Computed values

Crystal & Symmetry & Case & lab value & Functional & Remark & E$_{vac}$ − E$_{VBM}$ [eV] \\
\hline
zinc-blende CdTe(110) surface & F$\bar{4}$3m & 7.0 Å thin film & ionisation energy 5.8 eV ((110) face) & GGA-PBE & - & 5.28 \\
alpha-ZnP$_2$(001) surface & - & 18.4 Å thin film & - & GGA-PBEsol & - & 5.00 \\
Zn$_3$MgO$_4$(010) surface & Cm & 8.1 Å thin film & - & GGA-PBEsol & - & 5.90 \\
PtHfSSe$_3$ & Pm & nanosheet, number of layers: 1 & - & PBE+D3(BJ) & doubtful & 5.33 \\
rock-salt PbTe(001) surface & - & 16.1 Å thin film & PbTe (Fm-3m): ionisation energy 5 eV (sum of gap and electron affinity) & WC & - & 4.55 \\
WSSe & Cm & nanosheet, number of layers: 1 & - & PBE+D3(BJ) & doubtful & 5.46 \\
AlGaNP(11$\bar{2}$0) surface & P3m1 & 5.2 Å thin film & - & GGA-PBEsol & - & 5.41 \\
Ge$_2$SiN$_4$(010) surface & P2$_1$/m & 7.6 Å thin film & - & DFT-LDA & - & 5.99 \\
CuAgO(100) surface & P4$_3$22 & 13.2 Å thin film & - & GGA-PBEsol & - & 5.44 \\
wurtzite BP(10$\bar{1}$0) surface & - & 5.5 Å thin film & - & GGA-PBE & - & 5.58 \\
WSTe & P$\bar{3}$m1 & nanosheet, thickness of 2 layers & - & r2SCAN meta-GGA & - & 3.65 \\
LiI & - & (110)-oriented film, roughly 11 Å in thickness, outermost I sites occupied by H & - & HSE06@PBE & - & 4.70 \\